C5H4N2Se2 (space group P21/m), +2% biaxial strain in the (010) plane
functional: r2SCAN+D3(BJ)
lattice parameter a: 6.944 Å
b-axis lattice constant: 5.581 Å
cell length c: 8.365 Å
calculated density: 2.626 g cm⁻³
average nearest-neighbor distance: 1.260 Å
shortest H–neighbor distance in the first coordination shell: 1.024 Å

Ti4CN3 (space group Cmmm), under uniaxial strain of +1.6% in the [010] direction
functional: DFT (r2SCAN)
lattice parameter a: 6.011 Å
b-axis lattice constant: 8.667 Å
cell length c: 3.002 Å
calculated density: 5.212 g cm⁻³
average nearest-neighbor distance: 2.123 Å
shortest Ti–neighbor distance in the first coordination shell: 2.118 Å

C6Cl4S4 (space group P21/c), under uniaxial strain of +1.2% in the [001] direction
functional: r2SCAN+D3(BJ)
lattice parameter a: 8.952 Å
b-axis lattice constant: 3.821 Å
cell length c: 16.57 Å
calculated density: 2.023 g cm⁻³
average nearest-neighbor distance: 1.561 Å
shortest S–neighbor distance in the first coordination shell: 1.745 Å

Ta2GaCl6 (space group C2/m)
functional: r2SCAN+rVV10
lattice parameter a: 12.77 Å
b-axis lattice constant: 3.321 Å
cell length c: 10.55 Å
calculated density: 5.144 g cm⁻³
average nearest-neighbor distance: 2.554 Å
β (conventional cell): 111.7 °

BaCoO2 (space group Cmme), ε_biax = +0.75% in the (010) plane
functional: DFT (PBEsol)
lattice parameter a: 5.472 Å
b-axis lattice constant: 5.418 Å
cell length c: 7.716 Å
calculated density: 6.629 g cm⁻³
average nearest-neighbor distance: 2.159 Å
shortest Ba–neighbor distance in the first coordination shell: 2.657 Å

ScCuZnAl (space group F-43m)
functional: DFT (r2SCAN)
lattice parameter a: 6.248 Å
calculated density: 5.470 g cm⁻³
average nearest-neighbor distance: 2.705 Å

TaS2 (space group R-3m), P = 1 GPa
functional: r2SCAN+D3(BJ)
lattice parameter a: 3.351 Å
cell length c: 35.34 Å
calculated density: 7.104 g cm⁻³
average nearest-neighbor distance: 2.461 Å
shortest Ta–neighbor distance in the first coordination shell: 2.460 Å
distance from tantalum to the furthest atom in its first coordination sphere: 2.461 Å
experimental value: TaS2 (phase not stated) at ambient pressure: density = 6.86 g/cm³; TaS2 (γ, C19 type, R-3m) at ambient pressure: a = 3.32 Å (X-ray diffraction)

ZrTaW2C4 (space group C2/m)
functional: DFT (r2SCAN)
lattice parameter a: 10.43 Å
b-axis lattice constant: 3.149 Å
cell length c: 5.521 Å
calculated density: 12.77 g cm⁻³
average nearest-neighbor distance: 2.180 Å
β (conventional cell): 99.53 °

corundum-type Ti2O3, under uniaxial strain of -1.5% in the [1-100] direction
functional: DFT (r2SCAN)
lattice parameter a: 5.050 Å
cell length c: 13.89 Å
calculated density: 4.624 g cm⁻³
average nearest-neighbor distance: 2.006 Å
shortest O–neighbor distance in the first coordination shell: 2.005 Å
distance from oxygen to the furthest atom in its first coordination sphere: 2.069 Å
experimental value: unstrained Ti2O3 (R-3c): a = 5.16, c = 13.57 Å; unstrained Ti2O3 (trigonal, R-3c): density = 4.6 g/cm³

PtNi (space group Pmmn)
functional: DFT (PBEsol)
lattice parameter a: 2.671 Å
b-axis lattice constant: 3.688 Å
cell length c: 5.250 Å
calculated density: 16.30 g cm⁻³
average nearest-neighbor distance: 2.511 Å
shortest Pt–neighbor distance in the first coordination shell: 2.511 Å

VSn3Se8 (space group P-3m1), ε_biax = -0.75% in the (0001) plane
functional: rev-vdW-DF2
lattice parameter a: 3.759 Å
cell length c: 24.03 Å
calculated density: 5.866 g cm⁻³
average nearest-neighbor distance: 2.681 Å
shortest Sn–neighbor distance in the first coordination shell: 2.717 Å
distance from tin to the furthest atom in its first coordination sphere: 2.719 Å

36H-SiC (space group P3m1), -1.5% biaxial strain in the (0001) plane
functional: hybrid DFT (HSE06)
lattice parameter a: 3.028 Å
cell length c: 90.75 Å
calculated density: 3.327 g cm⁻³
average nearest-neighbor distance: 1.861 Å
shortest Si–neighbor distance in the first coordination shell: 1.860 Å
distance from silicon to the furthest atom in its first coordination sphere: 1.886 Å
experimental value: unstrained SiC (4H, P63mc): density = 3.22 g/cm³ (298 K, from lattice parameters); unstrained SiC (P3m1): a = 3.078, c = 90.65 Å (diffraction)

Ti3NiS6 (space group R-3), +3% uniaxial strain along [1-100]
functional: DFT (r2SCAN)
lattice parameter a: 6.007 Å
cell length c: 16.82 Å
calculated density: 3.808 g cm⁻³
average nearest-neighbor distance: 2.388 Å
shortest Ni–neighbor distance in the first coordination shell: 2.346 Å
distance from nickel to the furthest atom in its first coordination sphere: 2.410 Å
experimental value: unstrained Ti3NiS6 (R-3): a = 5.88, c = 16.98 Å (diffraction)

beta-NaFeO2-type ZnGeN2, under uniaxial strain of +2.25% in the [100] direction
functional: DFT (r2SCAN)
lattice parameter a: 5.576 Å
b-axis lattice constant: 6.385 Å
cell length c: 5.177 Å
calculated density: 5.984 g cm⁻³
average nearest-neighbor distance: 1.906 Å
shortest N–neighbor distance in the first coordination shell: 1.858 Å
experimental value: ZnGeN2 (Pna21): a = 5.467, b = 6.446, c = 5.191 Å (powder XRD, on the paper's own axes)

In4GaAsSb4 (space group Imm2), ε_biax = +0.8% in the (001) plane
functional: DFT (r2SCAN)
lattice parameter a: 4.560 Å
b-axis lattice constant: 4.561 Å
cell length c: 31.56 Å
calculated density: 5.519 g cm⁻³
average nearest-neighbor distance: 2.749 Å
shortest As–neighbor distance in the first coordination shell: 2.699 Å

Mg2MoO5 (space group Cmcm)
functional: DFT (r2SCAN)
lattice parameter a: 3.827 Å
b-axis lattice constant: 9.966 Å
cell length c: 9.904 Å
calculated density: 3.949 g cm⁻³
average nearest-neighbor distance: 1.926 Å
shortest Mg–neighbor distance in the first coordination shell: 2.004 Å

C12H8Br2AuN4 (space group P-1), P = 5 GPa
functional: r2SCAN+D3(BJ)
lattice parameter a: 6.401 Å
b-axis lattice constant: 6.929 Å
cell length c: 7.581 Å
calculated density: 3.381 g cm⁻³
average nearest-neighbor distance: 1.279 Å
shortest H–neighbor distance in the first coordination shell: 1.077 Å

Eu2BiSb2 (space group Immm), under uniaxial strain of +1% in the [010] direction
functional: DFT (PBEsol)
lattice parameter a: 4.379 Å
b-axis lattice constant: 7.756 Å
cell length c: 8.780 Å
calculated density: 8.424 g cm⁻³
average nearest-neighbor distance: 3.196 Å
shortest Bi–neighbor distance in the first coordination shell: 3.193 Å

GaSb (space group Pa-3)
functional: DFT (r2SCAN)
lattice parameter a: 7.513 Å
calculated density: 5.997 g cm⁻³
average nearest-neighbor distance: 2.630 Å
shortest Ga–neighbor distance in the first coordination shell: 2.630 Å
distance from gallium to the furthest atom in its first coordination sphere: 2.709 Å
experimental value: GaSb (F-43m): density = 5.6137 g/cm³ (single crystal, 298 K)

V2FeCo3 (space group C2)
functional: DFT (PBEsol)
lattice parameter a: 4.287 Å
b-axis lattice constant: 7.595 Å
cell length c: 4.271 Å
calculated density: 8.432 g cm⁻³
average nearest-neighbor distance: 2.453 Å
β (conventional cell): 108.7 °

ScPt2Hg (space group P4/mmm)
functional: DFT (r2SCAN)
lattice parameter a: 4.185 Å
cell length c: 3.976 Å
calculated density: 15.16 g cm⁻³
average nearest-neighbor distance: 2.886 Å

Y2Zn2Co (space group Immm), at 15 GPa
functional: DFT (PBEsol)
lattice parameter a: 4.256 Å
b-axis lattice constant: 4.592 Å
cell length c: 8.439 Å
calculated density: 7.401 g cm⁻³
average nearest-neighbor distance: 2.518 Å
average distance from the Zn site to its 10 nearest neighbors: 2.674 Å

Au8Ag (space group I4/mmm)
functional: DFT (r2SCAN)
lattice parameter a: 8.759 Å
cell length c: 4.113 Å
calculated density: 17.72 g cm⁻³
average nearest-neighbor distance: 2.909 Å

A15 Ta3Au (space group Pm-3n), ε_biax = -3% in the (111) plane
functional: DFT (r2SCAN)
lattice parameter a: 5.186 Å
calculated density: 17.67 g cm⁻³
average nearest-neighbor distance: 2.663 Å
shortest Ta–neighbor distance in the first coordination shell: 2.595 Å
distance from tantalum to the furthest atom in its first coordination sphere: 3.326 Å
out-of-plane strain normal to (111): 4.144 %
experimental value: unstrained Ta3Au (A15, Pm-3n): a = 5.224 Å

Zr2Ti2Si3GeTe4 (space group Fmm2)
functional: DFT (PBEsol)
lattice parameter a: 7.295 Å
b-axis lattice constant: 7.298 Å
cell length c: 17.89 Å
calculated density: 6.593 g cm⁻³
average nearest-neighbor distance: 2.718 Å

Ti2Ag (space group I4/mmm), -2.25% uniaxial strain along [001]
functional: DFT (r2SCAN)
lattice parameter a: 2.970 Å
cell length c: 11.58 Å
calculated density: 6.620 g cm⁻³
average nearest-neighbor distance: 2.819 Å
shortest Ti–neighbor distance in the first coordination shell: 2.786 Å
distance from titanium to the furthest atom in its first coordination sphere: 2.970 Å
experimental value: unstrained Ti2Ag (MoSi2 type (C11b), I4/mmm): a = 2.96, c = 11.85 Å (converted to the accepted unit cell)

OsCl2F6 (space group R-3)
functional: r2SCAN+D3(BJ)
lattice parameter a: 7.469 Å
calculated density: 4.114 g cm⁻³
average nearest-neighbor distance: 1.884 Å

trirutile MgTa2O6, ε_biax = -1.5% in the (001) plane
functional: hybrid DFT (HSE06)
lattice parameter a: 4.652 Å
cell length c: 9.273 Å
calculated density: 7.980 g cm⁻³
average nearest-neighbor distance: 1.979 Å
shortest O–neighbor distance in the first coordination shell: 1.967 Å
distance from oxygen to the furthest atom in its first coordination sphere: 2.100 Å
experimental value: unstrained MgTa2O6 (trirutile, P42/mnm): a = 4.713, c = 9.187 Å

CuMoFe2Pt4 (space group P4/mmm)
functional: DFT (PBEsol)
lattice parameter a: 2.718 Å
cell length c: 14.90 Å
calculated density: 15.86 g cm⁻³
average nearest-neighbor distance: 2.649 Å
shortest Mo–neighbor distance in the first coordination shell: 2.718 Å
distance from molybdenum to the furthest atom in its first coordination sphere: 2.758 Å

In5AlP6 (space group Pm), ε_biax = +1.5% in the (010) plane
functional: hybrid DFT (HSE06)
lattice parameter a: 7.241 Å
b-axis lattice constant: 4.080 Å
cell length c: 10.24 Å
calculated density: 4.319 g cm⁻³
average nearest-neighbor distance: 2.504 Å
shortest In–neighbor distance in the first coordination shell: 2.539 Å

CaCoGe (space group P4/nmm), P = 6 GPa
functional: DFT (r2SCAN)
lattice parameter a: 3.967 Å
cell length c: 6.596 Å
calculated density: 5.492 g cm⁻³
average nearest-neighbor distance: 2.543 Å
shortest Ge–neighbor distance in the first coordination shell: 2.351 Å
distance from germanium to the furthest atom in its first coordination sphere: 2.351 Å

MnPt2Al (space group Cmmm)
functional: DFT (PBEsol)
remark: not the ground state
lattice parameter a: 5.620 Å
b-axis lattice constant: 7.114 Å
cell length c: 2.843 Å
calculated density: 13.79 g cm⁻³
average nearest-neighbor distance: 2.675 Å
shortest Pt–neighbor distance in the first coordination shell: 2.675 Å